{"compound": "Be2Si2As3P", "space_group": "C2", "method": "RPBE", "DFT-RPBE adsorption energy E_ads of H [eV]": -0.51}
{"compound": "Y2Ni12P7", "space_group": "P-6", "method": "DFT (r2SCAN)", "bulk elastic modulus [GPa]": 185}
{"compound": "Y2CS", "space_group": "R-3m, No. 166", "system": "(10-14) facet", "method": "HSE06, as a correction to r²SCAN", "HSE06 electron affinity [eV]": 3.43, "HSE06 ionisation potential (IP) for the lowest-energy facet [eV]": 3.88}
{"compound": "Cu4Al4MoO4(SO4)7", "space_group": "Cm", "system": "(100) surface", "method": "DFT (r2SCAN)", "surface energy [J m-2]": 0.4}
{"compound": "diamond-cubic Ge", "space_group": "Fd-3m", "method": "DFT (LDA)", "G [GPa]": 51, "Young's modulus [GPa]": 123, "expt.": "shear modulus 54.6 GPa, Young's modulus 131.1 GPa (298 K)"}
{"compound": "Li2Mn2C12O12·2H2O", "space_group": "P21/c, No. 14", "method": "DFT (r2SCAN)", "flatness of the crystal's equilibrium form": 1.092, "weighted surface energy of the Wulff shape [J m-2]": 0.32}
{"compound": "U2IrC2", "space_group": "I4/mmm, No. 139", "method": "DFT (r2SCAN)", "atomic volume [Å³ per atom]": 15, "expt.": "volume 15.12 Å³/atom (diffraction)"}
{"compound": "ThSi2-type GdSi2", "system": "(103) facet", "method": "DFT (r2SCAN)", "vacuum work function [eV]": 4.3}
{"compound": "ZrOSe", "space_group": "P213, No. 198", "system": "interstitial lithium (Li_{i})", "method": "the study of a defect (r²SCAN, against HSE06's band edges)", "E_form (mid-gap Fermi level, growth conditions favoring the defect) [eV]": 1.42, "formation energy of the interstitial with the Fermi level at midgap, referenced to the pure element [eV]": -0.21}
{"compound": "SrCa2Cu2", "space_group": "Cmc21", "method": "DFT (r2SCAN)", "elongation ratio of the Wulff shape": 1.29, "flatness of the crystal's equilibrium form": 1.21, "area fraction of the dominant facet family in the Wulff shape [%]": 35, "weighted surface energy of the Wulff shape [J m-2]": 0.54, "nanoparticle formation energy (size 5 nm) [eV/atom]": 0.066, "sphericity of the Wulff shape": 0.91}
{"compound": "Au3InBi2", "space_group": "R-3m, No. 166", "method": "r²SCAN+rVV10", "total magnetic moment per atom [μB per atom]": 0.0}
{"compound": "Zn3Al2Te6", "space_group": "P1", "system": "(001) surface", "method": "r²SCAN+rVV10", "remark": "may be polar", "surface energy [J m-2]": 0.5}
{"compound": "K2Zn2O3", "space_group": "P21/c, No. 14", "method": "hybrid DFT (HSE06)", "theoretical direct gap E_g^dir [eV]": 3.14}
{"compound": "aragonite (CaCO3)", "method": "DFT (r2SCAN)", "bulk elastic modulus [GPa]": 77, "expt.": "bulk modulus 66.5 GPa (high-pressure X-ray diffraction)"}
{"compound": "NaLaTi2O6", "space_group": "R3, No. 146", "method": "hybrid DFT (HSE06)", "total magnetic moment per atom [μB per atom]": 0.0}
{"compound": "Hf3Co2Si3", "space_group": "Cmcm, No. 63", "system": "compare: mixture", "method": "RPBE", "GGA-RPBE atomic volume [Å³ per atom]": 15.53, "RPBE formation energy [eV/atom]": -0.802, "maximum local magnetic moment (RPBE) [μ_B]": 0.00}
{"compound": "Fe8Ni", "space_group": "C2/m, No. 12", "system": "(110) facet", "method": "DFT (r2SCAN)", "surface energy [J m-2]": 2.7}
{"compound": "CuSbSe", "space_group": "Pnma, No. 62", "method": "r²SCANh", "theoretical direct gap E_g^dir [eV]": 0.57, "mass per unit volume [g/cm³]": 5.91, "decomposition energy (negative if stable) [meV/atom]": -19}
{"compound": "Ti3N2", "space_group": "R-3c, No. 167", "system": "(01-15) facet", "method": "DFT (r2SCAN)", "vacuum work function [eV]": 3.2}
{"compound": "BaCaSn", "space_group": "Pnma", "method": "DFT (r2SCAN)", "r2SCAN electronic dielectric constant": 14.15}
{"compound": "Ca5Si2N6", "space_group": "C2/c, No. 15", "method": "G0W0 from r²SCAN, before the exciton", "theoretical QP gap E_g (G₀W₀, no e–h interaction) [eV]": 3.78}
{"compound": "BaAg2O2", "space_group": "I41/amd, No. 141", "method": "DFT (r2SCAN)", "mass per unit volume [g/cm³]": 6.88, "decomposition energy (negative if stable) [meV/atom]": 16, "crystal binding energy relative to isolated atoms [eV/atom]": 3.96}
{"compound": "NbPt2Cu", "space_group": "Pmmn, No. 59", "method": "DFT (r2SCAN)", "average energy of a set of vacancies [eV]": 1.62}
{"compound": "La3RhO6", "space_group": "R-3, No. 148", "method": "hybrid DFT (HSE06)", "theoretical direct gap E_g^dir [eV]": 3.32, "theoretical band gap with SOC [eV]": 3.25}
{"compound": "CuCd2GaS4", "space_group": "I-4, No. 82", "system": "neutral missing sulfur atom (v_{S})", "method": "DFT (r2SCAN)", "M_tot(with vacancy) − M_tot(pristine) [μ_B]": 0.00}
{"compound": "TiSn2O4", "space_group": "P42/mbc", "method": "the study of doping limits (r²SCAN, against HSE06's band edges)", "n-type pinning energy below the CBM [eV]": 0.30}
{"compound": "alpha-Ti", "system": "(20-23) facet", "method": "r²SCAN+rVV10", "vacuum work function [eV]": 3.8, "expt.": "Ti (P63/mmc): work function 4.3 eV (typical literature value)"}
{"compound": "ScIrGe", "space_group": "Pnma", "system": "(101) surface", "method": "DFT (r2SCAN)", "remark": "on (101), next to Ge, Ir and Sc", "r2SCAN final-state (FS) energy of H2 split into neighbouring adsorbates [eV]": -0.75}
{"compound": "Li4Ca3P4", "space_group": "Immm", "method": "hybrid DFT (HSE06)", "theoretical E_g [eV]": 0.6}
{"compound": "In6Te7", "space_group": "P21/m, No. 11", "method": "r²SCAN+rVV10", "theoretical E_g [eV]": 0.0}
{"compound": "La4Bi3Se", "space_group": "P2/c, No. 13", "method": "r²SCAN+rVV10", "mass per unit volume [g/cm³]": 7.63, "decomposition energy (negative if stable) [meV/atom]": 15, "crystal binding energy relative to isolated atoms [eV/atom]": 4.94, "density of states at the Fermi level [per eV per atom]": 0.33}
{"compound": "CaSiTeO6", "space_group": "P312", "method": "DFT (r2SCAN)", "total magnetic moment per atom [μB per atom]": 0.0}